DFT results

MgSiO3 post-perovskite [Cmcm] by hybrid DFT (HSE06) (remark: doubtful: it includes the strain energy of another functional's geometry) -> energy of formation -2.73 eV per atom [observed: MgSiO3 (I): formation enthalpy = -1548.9 kJ/mol (298.15 K, HF solution calorimetry)]
Cr₂MoCo₅ [Cmmm] by DFT (PBEsol) -> bulk modulus 285 GPa
Ti₄AlSnC₂ [P6̄m2] by DFT (LDA) -> volume 13.7 Å³ per atom
Al2S3 [I41md] by DFT (PBEsol) -> elastic Debye temperature 344.6 K
Mg2AgAl [P63/mmc] by SevenNet-l3i5 (machine-learned potential) -> shear modulus (Hill average) 12.98 GPa, Young's modulus (Hill average) 35.91 GPa, elastic constant C11 80.62 GPa, elastic constant C12 58.67 GPa, elastic constant C13 27.67 GPa, elastic constant C33 77.82 GPa
Ba₄Zr₃TiO₁₂ [P4/mmm] by DFT (PBEsol) -> volume 14.1 Å³ per atom
In₂Ga₂PSb₃ [P4̄m2] by N12 -> volume 29.1 Å³ per atom
PtZn3 [I4/mmm] by PET-OMat-S (machine-learned potential) -> volume 14.5 Å³ per atom
ordered Al₀.₈₇₅In₀.₁₂₅P [P3̄m1] by DFT (LDA) -> reflectance at 589 nm 56.01 %, refractive index at 589 nm 5.019, extinction coefficient at 589 nm 3.067, refractive index at 193 nm 0.949, extinction coefficient at 193 nm 2.973
Zr₆FeMg₅ [Immm] by hybrid DFT (HSE06) (remark: doubtful: it includes the strain energy of another functional's geometry) -> energy of formation 0.18 eV per atom
YBiO4 [I41/amd] by WC (remark: doubtful: it includes the strain energy of another functional's geometry) -> energy of formation -1.88 eV per atom
C₁₈H₁₀Cl₂O₂Te₂ [P2₁/c] by r²SCAN+D4 -> mean electron mass 2.60 electron masses
tetragonal BaTiO3 [P4mm], +5.4% shear strain between [100] and [001] by MN15 -> calculated band gap 5.28 eV [observed: unstrained BaTiO3 (perovskite, P4mm): band gap = 3.22 eV]
ordered SnS₀.₇₅Te₀.₂₅ [Amm2], on the lattice of Pb4S3Te by M06-HF (remark: doubtful) -> calculated band gap 3.80 eV
HgN₃ [P2₁/c], at 1 GPa by r²SCAN+D3(BJ) -> calculated smallest direct gap 2.609 eV
HfCo₂P₂ [P3̄m1] by PET-OMat-S (machine-learned potential) -> energy of formation -0.90 eV per atom
Li₂MnGeSe₄ [I4̄2m] by DFT (PBEsol) -> elastic constant C44 13.22 GPa, largest spin moment on one atom 4.196 μB, Poisson's ratio (Hill average) 0.347, longitudinal speed of sound in a polycrystal 3.686 km/s, transverse speed of sound in a polycrystal 1.784 km/s, elastic Debye temperature 209.7 K
Au₈In₃Sn [R3m] by hybrid DFT (HSE06) -> energy of formation -0.05 eV per atom
In₂Ga₃Al₃Sb₈ [P3m1] by PET-OMat-S (machine-learned potential) -> lowest optical phonon at the zone centre (negative if imaginary) 19.69 cm⁻¹
YNaGe2S4 [P2/m] by hybrid DFT (HSE06) -> density 3.791 g/cm³, mean distance to the nearest neighbour 2.719 Å, lattice constant a 6.709 Å, lattice constant b 3.905 Å, lattice constant c 6.794 Å, β of the conventional cell 108.5 °
CO₂-III by HSE06+D3 -> volume 15.2 Å³ per atom [observed: CO2 (Pa-3): volume = 14.82 Å³/atom (150 K, diffraction)]
SiAsS3 [C2/m] by DFT (LDA) -> mean electron mass 0.46 electron masses
CsKCu2C4 [P4/mmm] by hybrid DFT (HSE06) -> calculated band gap 2.93 eV
GaB₃N₄ [Imm2] by r²SCAN+rVV10 -> calculated band gap 1.91 eV
EuAuAg [C2/m] by SevenNet-l3i5 (machine-learned potential) -> volume 24.6 Å³ per atom
MgIn₂Se₂S₂ [C2] by WC -> mean electron mass 0.16 electron masses
ordered AlSe₀.₂₅S₀.₇₅ [Cm] by PET-MAD-S 1.6+D3(BJ) (machine-learned potential) (remark: without LO-TO splitting) -> top optical phonon 464 cm⁻¹
CuSnSb₂ [I4̄2d], +1.5% biaxial strain in the (001) plane by DFT (r2SCAN) -> density of states within about 0.2 eV of the Fermi level 0.499 states/eV per atom, energy relative to the unstrained cell 1.651 meV/atom, mean in-plane stress, positive in tension 0.701 GPa
CrCl₃ [Pm3̄m], on the lattice of MoCl3 by DFT (r2SCAN) -> net moment 0.76 μB per atom [observed: unstrained CrCl3 (rhombohedral low-temperature phase, R-3): saturation moment per atom = 0.75 μB (in a saturating field, 2 K, magnetization)]
Ta3B4 [Immm], +2.4% biaxial strain in the (001) plane by SCAN -> density of states within about 0.2 eV of the Fermi level 0.273 states/eV per atom
CoNi₂Ga₃ [P4/mmm] by r²SCAN+SOC -> density of states within about 0.2 eV of the Fermi level 0.485 states/eV per atom
V₅RhIn₂ [P4̄m2], +1.5% shear strain between [100] and [001] by DFT (r2SCAN) -> density of states within about 0.2 eV of the Fermi level 0.624 states/eV per atom, energy relative to the unstrained cell 0.418 meV/atom, shear stress 0.614 GPa